- MoSSe in P2_1/m, in the SnSSe lattice: r²SCAN+rVV10 (remark: without LO-TO splitting) highest-frequency Γ mode without LO–TO splitting 281 1/cm [experiment: MoSSe (Janus 2H-type monolayer, P3m1): highest zone-centre phonon 441 cm⁻¹ (monolayer, 298 K, Raman)]
- CIN in R3m: r²SCAN+D3(BJ) (remark: without LO-TO splitting) highest-frequency Γ mode without LO–TO splitting 2220 1/cm [experiment: highest zone-centre phonon 2172 cm⁻¹ (78 K, Raman)]
- YSAt in P2_1/m: r2SCAN (remark: without LO-TO splitting) highest-frequency Γ mode without LO–TO splitting 278 1/cm
- FrCs3Br4 in Cmmm, -1.5% biaxial strain in the (010) plane: r2SCAN (remark: without LO-TO splitting) highest-frequency Γ mode without LO–TO splitting 88 1/cm
- white tin (Sn), biaxially strained by -0.8% in the (100) plane: HSE06 (remark: without LO-TO splitting) highest-frequency Γ mode without LO–TO splitting 129 1/cm [experiment: unstrained Sn (β-Sn, I41/amd): highest zone-centre phonon 132.5 cm⁻¹ (Γ5 mode, neutron scattering)]
- Hf2Mn3Fe in R-3m, uniaxially strained by +2% along [0001], zero transverse strain: PBEsol (remark: without LO-TO splitting) highest-frequency Γ mode without LO–TO splitting 324 1/cm
- TiRh2Al3 in P4/mmm, biaxially strained by +1.5% in the (001) plane: PBEsol (remark: without LO-TO splitting) highest-frequency Γ mode without LO–TO splitting 398 1/cm
- Rb2HgSiSe4 in I-42m: PET-OMat-S (machine-learned potential) (remark: without LO-TO splitting) highest-frequency Γ mode without LO–TO splitting 383 1/cm
- AgTlSe2 in R-3m, +1.2% biaxial strain in the (11-20) plane: PET-MAD-S 1.6 (machine-learned potential) (remark: without LO-TO splitting) highest-frequency Γ mode without LO–TO splitting 125 1/cm
- HfZrZnIn in I4/mmm, at 5 GPa: HSE06 (remark: without LO-TO splitting) highest-frequency Γ mode without LO–TO splitting 221 1/cm
- NiSn in Cmcm: PBEsol (remark: without LO-TO splitting) highest-frequency Γ mode without LO–TO splitting 236 1/cm
- Ca4Cu4SbAs3 in I4mm, pressure: 5 GPa: PBEsol (remark: without LO-TO splitting) highest-frequency Γ mode without LO–TO splitting 255 1/cm
- Ag2PbS2Te in Imm2: PBEsol (remark: without LO-TO splitting) highest-frequency Γ mode without LO–TO splitting 271 1/cm
- ordered HgSe0.4Te0.6 in R3m: Stillinger-Weber (force field) (remark: without LO-TO splitting) highest-frequency Γ mode without LO–TO splitting 206 1/cm
- KSbSe2 in C2/c: r2SCAN (remark: without LO-TO splitting) highest-frequency Γ mode without LO–TO splitting 222 1/cm
- RbNa2CuO2 in Pnnm: HSE06 (remark: without LO-TO splitting) highest-frequency Γ mode without LO–TO splitting 658 1/cm
- In8NP7 in P-4m2: GFN1-xTB (tight binding) (remark: without LO-TO splitting) highest-frequency Γ mode without LO–TO splitting 379 1/cm
- HgS in Pmmn: PBEsol (remark: without LO-TO splitting) highest-frequency Γ mode without LO–TO splitting 298 1/cm [experiment: HgS (P3121): highest zone-centre phonon 342 cm⁻¹ (Raman and infrared spectroscopy)]
- CrB-type YSi: PET-OMAD-S (machine-learned potential) (remark: without LO-TO splitting) highest-frequency Γ mode without LO–TO splitting 350 1/cm
- Mn in R-3m, biaxially strained by -2% in the (0001) plane: PBEsol (remark: without LO-TO splitting) highest-frequency Γ mode without LO–TO splitting 291 1/cm
- Rb2CdZrO4 in I-4, in the K2CdZrO4 lattice: MACE-MPA-0 (machine-learned potential) (remark: doubtful: it relaxed to a cell whose proportions differ from the given one's by over 8%; without LO-TO splitting) highest-frequency Γ mode without LO–TO splitting 724 1/cm
- YGaV2O8 in I-4: PBEsol (remark: without LO-TO splitting) highest-frequency Γ mode without LO–TO splitting 834 1/cm
- InGaI6 in C2: rVV10 (remark: without LO-TO splitting) highest-frequency Γ mode without LO–TO splitting 161 1/cm
- ordered ZnSe0.5Te0.5 in P3m1: r2SCAN (remark: without LO-TO splitting) highest-frequency Γ mode without LO–TO splitting 225 1/cm
- beta-WP2, biaxially strained by +1% in the (001) plane: r2SCAN (remark: without LO-TO splitting) highest-frequency Γ mode without LO–TO splitting 539 1/cm [experiment: unstrained WP2 (Cmc21): highest zone-centre phonon 550 cm⁻¹ (single crystal, Raman scattering)]
- ZrIrCuIn in F-43m: HSE03 (remark: without LO-TO splitting) highest-frequency Γ mode without LO–TO splitting 190 1/cm
- LaY2ZrO in P4/mmm: PBEsol (remark: without LO-TO splitting) highest-frequency Γ mode without LO–TO splitting 358 1/cm
- L10 FePt, pressure: 3 GPa: MEAM (force field) (remark: without LO-TO splitting) highest-frequency Γ mode without LO–TO splitting 231 1/cm
- Ge2BiAsTe5 in Cm: PBEsol (remark: without LO-TO splitting) highest-frequency Γ mode without LO–TO splitting 173 1/cm
- ordered Sr0.5Ca0.5Br in R-3m, [1-100] axis strained uniaxially by -1.5%: r2SCAN (remark: without LO-TO splitting) highest-frequency Γ mode without LO–TO splitting 157 1/cm
- TiPt2Ag in I4/mmm: r2SCAN (remark: without LO-TO splitting) highest-frequency Γ mode without LO–TO splitting 225 1/cm
- MoSi2-type Au2Al, biaxially strained by +1% in the (001) plane: PBEsol (remark: without LO-TO splitting) highest-frequency Γ mode without LO–TO splitting 193 1/cm